Simulation summary

compound  symmetry  method  remark  result  experiment
MnHF  Pmn21  DFT (r2SCAN)  -  calculated smallest direct band-gap energy Eg,dir 1.60 eV  -
BGaS3  Cc  r2SCANh  -  calculated smallest direct band-gap energy Eg,dir 3.33 eV; mass density 3.35 g/cm^3  -
KN3  R-3m  hybrid DFT (HSE06)  -  calculated smallest direct band-gap energy Eg,dir 5.70 eV  -
S  R-3  hybrid DFT (HSE06)  -  calculated smallest direct band-gap energy Eg,dir 3.02 eV  -
B2F7Na  C2/c  hybrid DFT (HSE06)  -  calculated smallest direct band-gap energy Eg,dir 10.46 eV  -
As2O3  C2  r2SCAN+rVV10  -  calculated smallest direct band-gap energy Eg,dir 4.31 eV  As2O3 (monoclinic, P21/c): band gap = 4.0 eV
I2Sn  Pnma  hybrid DFT (HSE06)  -  calculated smallest direct band-gap energy Eg,dir 2.83 eV  I2Sn (layered 2H-PbI2 type (1T) monolayer, P-3m1): band gap = 2.94 eV (monolayer, film, scanning tunnelling spectroscopy)
BF5Pb  P-421m  hybrid DFT (HSE06)  -  calculated smallest direct band-gap energy Eg,dir 6.64 eV  -
CuErS2  Pnma  hybrid DFT (HSE06)  4f levels left out  calculated smallest direct band-gap energy Eg,dir 2.71 eV  -
Cs2Te  P-62m  hybrid DFT (HSE06)  -  calculated smallest direct band-gap energy Eg,dir 2.31 eV  Cs2Te (Pnma): band gap = 3.3 eV
O3Ti2  I213  r2SCAN+U+rVV10  -  calculated smallest direct band-gap energy Eg,dir 0.69 eV  -
Ba2O4V  I4/mmm  r2SCAN+U  -  calculated smallest direct band-gap energy Eg,dir 1.27 eV  -